Computed values

| Crystal | Symmetry | Functional | Volume [Å³ per atom] | observed |
|---|---|---|---|---|
| Ga2Se2Te | I41md | PBEsol | 28.2 | volume = 28.26 Å³/atom (diffraction) |
| AuAg | P-3m1 | MACE-MPA-0 (machine-learned potential) | 18.0 | - |
| ordered Cs0.25Rb0.75Hg | P1 | PET-MAD-S 1.6 (machine-learned potential) | 42.8 | - |
| Ru3Co2Al5 | P2/m | PET-OMat-S (machine-learned potential) | 12.9 | - |